compound; space group; system; expt.; functional; remark; result
tin diselenide; I-42d; -; SnSe2 (P-3m1): volume 25.73 Å³/atom (diffraction); PET-OMAD-S (machine-learned potential); doubtful: it relaxed to a cell whose proportions differ from the given one's by over 8%; volume 29.8 Å^3/atom
B11 TiAu; P4/nmm; neutral B interstitial, 32-atom cell; -; DFT (PBE); -; displacement d_max of the most displaced host atom 0.400 Å
hexagonal sodium bismuthide; P63/mmc; (0001) slab, film 9.6 angstroms in thickness; -; DFT (PBEsol); -; "average nearest-neighbor distance 3.144 Å; film thickness (nucleus to nucleus) 7.753 Å; smallest interatomic separation 3.129 Å"
TaMoS2Se2; P3m1; Te dopant on a Se site (next to 3 Mo), site fraction 1/8; -; DFT-LDA; doubtful: it includes the strain energy of another functional's geometry; substitutional energy 0.66 eV
LaBiOSe2; P4/nmm; (100) slab, film 8.2 angstroms in thickness; -; PBE+D3; doubtful: it includes the strain energy of another functional's geometry; surface formation energy 0.64 J m⁻²
MoPt; Pmma; (100) surface, 9.0 Å film; -; DFT (PBE); -; surface formation energy 2.24 J m⁻²
NaPt3B; P6/mmm; Pd substituting for Pt, 1 in 18; -; AM05; doubtful: it includes the strain energy of another functional's geometry; substitutional energy 0.16 eV
NaLiSiH6; F-43m; (110) slab, film 10.0 angstroms in thickness; -; HSE06@PBE; -; electron affinity χ 2.61 eV
wurtzite boron nitride; -; (10-10) slab, film 11.1 angstroms in thickness; -; DFT-LDA; doubtful: it includes the strain energy of another functional's geometry; surface formation energy 2.49 J m⁻²
MgHf2O5; Cmcm; -; -; DFT (PBEsol); -; "cell parameter a 3.935 Å; b-axis lattice constant 10.26 Å; c-axis length 10.36 Å; mass per unit volume 7.329 g/cm³; average nearest-neighbor distance 2.008 Å; smallest interatomic separation 1.966 Å"
In2GaPAs2; P3m1; -; -; SevenNet-0 (machine-learned potential); -; "C44 18.32 GPa; Hill-averaged Poisson ratio 0.311; H_V (empirical estimate) 3.254 GPa; v_L (polycrystal) 3.965 km/s; shear sound speed (polycrystalline) 2.076 km/s; θ_D from the mean sound velocity 231.7 K"
ordered Zr0.25Ti0.75Si2; Amm2; Al dopant on a Si site (next to 2 Si, 4 Ti and 2 Zr), site fraction 1/24; -; r2SCAN meta-GGA; -; "cell parameter a 7.210 Å; b-axis lattice constant 3.582 Å; c-axis length 13.84 Å; average nearest-neighbor distance at the 8-coordinate dopant site 2.688 Å; change in average atomic volume 0.250 %"
orthorhombic GeS; Pnma; sheet, 2 layers; GeS (orthorhombic (GeS-type, Pnma)): ionisation energy 5.7 eV (photoemission); DFT-LDA; -; IP 4.82 eV
Ti4C3N; R-3m; P substituting for N, 1 in 4; -; r2SCAN meta-GGA; -; substitutional energy 3.47 eV
B3 aluminum antimonide; -; (110) slab, film 8.8 angstroms in thickness; electron affinity 3.6 eV ((110) face, photoelectric threshold minus the band gap); DFT (PBEsol); -; electron affinity χ 4.16 eV
ordered Hf0.5Zr0.5Si0.5Ge0.5; Pmn21; -; -; PET-MAD-S 1.6 (machine-learned potential); without LO-TO splitting; highest Γ-point phonon frequency 336 cm⁻¹
BC8 silicon; -; -; volume 18.26 Å³/atom (diffraction); optB86b-vdW; -; volume 18.4 Å^3/atom
ordered SnS1.5Te0.5; P3m1; neutral vacancy on the S sublattice (site 2 of 3), cell size N_atoms = 24; -; PBE+D3; -; DOS near E_F (about ±0.4 eV) 0.276 states/eV per atom
In4Al2As3Sb3; P3m1; neutral Sb-on-In antisite (site 1 of 4), 36-atom cell; -; DFT (PBE); doubtful; "total spin moment m_s of the cell 0.222 μ_B; largest on-site spin moment 0.056 μ_B"
TaVO5; Pnma; neutral interstitial H atom, cell size N_atoms = 28; -; r2SCAN meta-GGA; -; "total spin moment m_s of the cell 1 μ_B; largest on-site spin moment 0.374 μ_B"
YScN2; C2/m; -; -; DFT (PBE); doubtful: it includes the strain energy of another functional's geometry; formation energy -1.99 eV per atom
YScInN3; -; (010) slab, ~7 Å thick, indexed on the ordered crystal's axes, outermost Y replaced by La; -; HSE06 hybrid DFT; -; electron affinity χ 1.73 eV
Cd3SeTe2; Imm2; (010) surface, 20.2 Å film; -; DFT (PBEsol); -; electron affinity χ 4.44 eV
Hf2ZrCN2; P-3m1; (10-10) slab, film 8.4 angstroms in thickness; -; DFT (PBEsol); -; "average nearest-neighbor distance 2.124 Å; film thickness (nucleus to nucleus) 7.030 Å; smallest interatomic separation 2.021 Å"
Y4AsPSe3; P-6m2; -; -; DFT (PBEsol); -; "C44 6.63 GPa; maximum phonon frequency at Γ (simulation cell) 257.1 cm⁻¹; Hill-averaged Poisson ratio 0.383; v_L (polycrystal) 4.041 km/s; shear sound speed (polycrystalline) 1.758 km/s; θ_D from the mean sound velocity 198.5 K"
beta-tin; I41/amd; (100) slab, film 17.3 angstroms in thickness; -; WC; -; DOS near E_F (about ±0.2 eV) 0.482 states/eV per atom
TaW2MoS8; Pmm2; Ga dopant on a W site (site 1 of 2), site fraction 1/4; -; PBE+D3(BJ); -; "cell parameter a 3.247 Å; b-axis lattice constant 12.02 Å; c-axis length 5.540 Å; average nearest-neighbor distance at the 6-coordinate dopant site 2.477 Å; change in average atomic volume 2.082 %"
ordered Sn0.5Si0.5O2; I-4; -; -; DFT (PBEsol); -; formation energy -2.05 eV per atom
SrPbTiSnO6; F-43m; -; -; MACE-MPA-0 (machine-learned potential); -; volume 13.1 Å^3/atom
barium stannate; Cmmm; neutral vacancy on the O sublattice (site 2 of 2), (110) biaxial strain ε = -1.2%, 30-atom cell, relative to the pure elements; -; DFT (PBE); -; formation enthalpy 3.62 eV
BaSrAlNbO6; I4/mmm; -; -; DFT (PBEsol); doubtful: the cell and its end members may not have kept one structure; alloy formation enthalpy from the P4/mmm parent compounds Sr2AlNbO6 and Ba2AlNbO6 4.834 meV per atom
rocksalt lithium hydride; -; (110) slab, film 11.4 angstroms in thickness; -; DFT-LDA; -; electron affinity χ 1.73 eV